First-principles data

According to r²SCAN, SiO2 (silica) in No. 62 has a calculated band-gap energy of 6.2 eV. Measurements on SiO2 (amorphous, fused silica) find a band gap of 9.0 eV (298 K). According to HISS, CuZn2Al6 in P-62m has a calculated band-gap energy of 0.0 eV. At the HSE level, Ta2Rh in No. 140 shows a calculated band-gap energy of 0.0 eV. At the GGA-PBEsol level, Sr2PdH4 in No. 139 (same cell size and shape as Ca2PdH4) shows a calculated band-gap energy of 1.2 eV. According to HSE, ZrNbRe2 in No. 123 (+1.12% [100]/[001] shear strain) has a calculated band-gap energy of 0.0 eV. At the DD-RSH-CAM level, cubic perovskite cesium magnesium chloride (at 1 gigapascals) shows a calculated band-gap energy of 7.4 eV. Experiment gives CsMgCl3 (P63/mmc) at ambient pressure a band gap of 8.5 eV. At the HSE level, BeSnP2 in I-42d shows a calculated band-gap energy of 1.7 eV. According to evGW@r²SCAN, stannite Cu2CdSiTe4 (biaxially strained by +2% in the (110) plane) has a calculated band-gap energy of 0.7 eV. According to HSE, Ba4Mg2PtAuSn4 in No. 44 has a calculated band-gap energy of 0.0 eV. At the BEEF-vdW level, w-boron arsenide (biaxially strained by -0.5% in the (10-10) plane) shows a calculated band-gap energy of 1.2 eV. Experimentally, unstrained BAs (cubic (zinc blende), F-43m) has a band gap of 1.82 eV (single crystal, 300 K, UV-visible absorption). According to rev-vdW-DF2, 3R-tungsten disulfide in No. 160 (uniaxially strained by -0.5% along [11-20]) has a calculated band-gap energy of 1.0 eV. As measured, unstrained WS2 (3R, R3m) has an optical gap of 2.07 eV. According to revTPSS, Sc3AsS2 in Immm has a calculated band-gap energy of 0.0 eV. According to vdW-DF-C09, ZrSiO4 in I41/amd (+1.5% biaxial strain in the (110) plane) has a calculated band-gap energy of 4.5 eV. As measured, unstrained ZrSiO4 (body-centred tetragonal, I41/amd) has a band gap of 6.5 eV (approximate experimental value). According to TM, ordered InSe0.75S0.25 in No. 160 (uniaxially strained by +1% along [11-20]) has a calculated band-gap energy of 0.7 eV. At the TASK level, SnSi4C5 in I-4m2 shows a calculated band-gap energy of 1.7 eV. At the HSE level, ZnCdSn3O8 in No. 8 (uniaxially strained by +0.5% along [010]) shows a calculated band-gap energy of 3.0 eV.